NbW2Si6 [Fmmm], (001) surface, 20.5 Å film
functional: PBEsol
surface energy per unit area: 2.54 J/m^2

indium antimonide
functional: PET-MAD-S 1.6 (machine-learned potential)
volume per atom: 35.0 A^3/atom
measured: volume = 33.85 Å³/atom (diffraction)

AuTlI4 [P21/c], sheet, 1 layer
functional: LDA
valence band maximum below the vacuum level: 5.90 eV

A15 Nb3Sn [Pm-3n], neutral Sn-on-Nb antisite, 32-atom cell
functional: r2SCAN
average outward relaxation of the first-neighbor shell around the defect: 0.055 Å
maximum host-atom displacement: 0.105 Å

Ru$_{3}$Ga$_{4}$ [C2/m]
functional: MACE-MPA-0 (machine-learned potential)
frequency of the lowest Γ-point optical mode (negative values denote imaginary frequencies): 50.55 cm⁻¹

In2BPSb2 [P3m1], (11-20) surface, 4.2 Å film
functional: PBE+D3(BJ)
remark: doubtful: it includes the strain energy of another functional's geometry
surface energy per unit area: 0.46 J/m^2

Ca$_{3}$La$_{3}$Pb$_{2}$ [R-3m]
functional: PBEsol
computed VBM–CBM gap: 0.00 eV

Hf$_{2}$ZrCN$_{2}$ [P-3m1], (10-10) slab, 5.6 Å slab
functional: PBEsol
remark: doubtful: it includes the strain energy of another functional's geometry
surface energy per unit area: 3.13 J/m^2